IrPSb [P2_1/c], +1.6% biaxial strain in the (001) plane
functional: DFT (PBEsol)
volume per atom: 18.8 Å³/atom

MgS [P6_3mc]
functional: DFT (PBEsol)
volume per atom: 22.5 Å³/atom
experiment: MgS (Fm-3m): volume 17.61 Å³/atom (diffraction)

MoNbSi4Ti2 [Pmmm]
functional: DFT (LDA)
volume per atom: 14.2 Å³/atom

KO [Cmce], +1.5% uniaxial strain along [100]
functional: DFT (r2SCAN)
volume per atom: 19.0 Å³/atom
experiment: unstrained KO (Cmce): volume 19.10 Å³/atom (diffraction)

NiRu7Si6V2 [Fmm2], -1.5% biaxial strain in the (001) plane
functional: MACE-MPA-0 (machine-learned potential)
volume per atom: 12.5 Å³/atom

CuF6Pt [R-3], at 4 GPa
functional: PET-OMat-S (machine-learned potential)
volume per atom: 11.8 Å³/atom
experiment: CuF6Pt (P-1) at ambient pressure: volume 12.28 Å³/atom (diffraction)

Zn4P2BrCl [I-4]
functional: MACE-MPA-0 (machine-learned potential)
volume per atom: 23.5 Å³/atom

Sc2IrCoGa4 [Amm2], +1% biaxial strain in the (001) plane
functional: DFT (r2SCAN)
volume per atom: 16.3 Å³/atom